Computed values

* potarite (PdHg) [P4/mmm]: r²SCAN calculated energy gap 0.0 eV
* RhSbTe [Pca21, no. 29]: HSE06 calculated direct band gap 0.90 eV
* CsCuTe3Zr [Cmcm, no. 63]: r2SCAN+rVV10 atomic volume 32 Å^3/atom
* InPd2SbZr2 [I-42d, no. 122]: vdW-DF3-opt2 net spin moment 0.0 μB/atom
* SrPtCd [P-62m]: r²SCAN electron-phonon resistivity at 300 K 14 μΩ·cm
* scandium pyrogermanate (Sc2Ge2O7) [Fd-3m, no. 227]: DD-r2SCANH with spin-orbit coupling calculated energy gap 6.5 eV
* lead magnesium niobate (Pb3MgNb2O9) [Cmmm, no. 65], gap: HSE06, wavelength: 589, thickness: 500: HSE06, changed by as much as spin-orbit coupling changes PBE's calculated electronic band gap Eg with SOC included 3.00 eV [observed: Pb3MgNb2O9 (alloy, Pm-3m): band gap 3.41 eV (spectroscopic ellipsometry)]
* Mg2O6SiTi [R-3, no. 148]: r²SCAN E_form -3.1 eV per atom
* B2BeIrRh [P4/nmm, no. 129]: HSE06 E_form -0.5 eV per atom
* AuFSrTe [Cmme, no. 67]: r2SCAN+rVV10 E_form -2.1 eV per atom
* PSiTh2 [R-3m, no. 166]: r²SCAN atomic volume 27 Å^3/atom
* PdSSe [Pca21, no. 29]: Boltzmann equation in r2SCAN+rVV10 direction-averaged lattice contribution to the thermal conductivity at 300 K from Boltzmann transport theory at the r2SCAN level 12.28 W/m·K, smallest principal value of the lattice thermal conductivity tensor at 300 K from the Boltzmann transport equation with r²SCAN 1.87 W/m·K, relative coherence contribution to the lattice thermal conductivity at 300 K (BTE, r2SCAN) 0.0 %